First-principles data

Compound; Space group; System; observed; Functional; Remark; Electron band mass [m_e]
C4Cl6; C2/m, No. 12; at a pressure of 3 GPa; -; HSE06+D3; doubtful: two programs disagree under rVV10; 1.10
Y2CuAgSe4; Pm, No. 6; +2.4% (001) biaxial strain, out-of-plane dimension fixed; -; DFT (r2SCAN); -; 0.77
C12H12N2Te2; P-1, No. 2; -; -; DFT (LDA); -; 1.20
C6I6; P21/c; -2.25% biaxial strain in the (001) plane, other dimensions held; -; rVV10; -; 0.57
Pb7S2Se2Te3; R-3m, No. 166; -; -; DFT (PBEsol); -; 0.12
C7H5IO2; P21; at 1.5 GPa; -; rMGGAC; -; 3.73
GeO2; I4_1/amd, No. 141; -; -; r²SCAN+SOC; -; 0.28
BeLi2F4; I-42m, No. 121; -; -; DFT (PBEsol); -; 0.74
KMnCl3; Pm-3m; -; -; DFT (r2SCAN); doubtful; 3.07
TiPt2S6; P-31m, No. 162; -; -; DFT (LDA); -; 1.36
C26H26S2; P-1, No. 2; at a pressure of 3 GPa; -; r²SCAN+rVV10; doubtful; 2.28
K2CaBr4; I4/mmm, No. 139; -; -; hybrid DFT (HSE06); -; 0.40
cubic SrTiO3; -; [001]–[110] shear strain: +1.5%; SrTiO3 (Pm-3m): electron mass 1.8 mₑ (roughly, a density-of-states mass, at light doping, below 9 K, from the electronic specific heat, on Nb-doped single crystals); OFR2; -; 0.59
LaIn2BiSe4; P2/m, No. 10; -; -; DFT (r2SCAN); doubtful: the gap is so narrow that the bands may be inverted; 0.16
Cs2PdTeO6; P-3m1, No. 164; -; -; r²SCAN-L; -; 4.40
SiSe2; P-3m1; +1.5% biaxial strain in the (0001) plane; -; PBEsol+D3(BJ); -; 0.33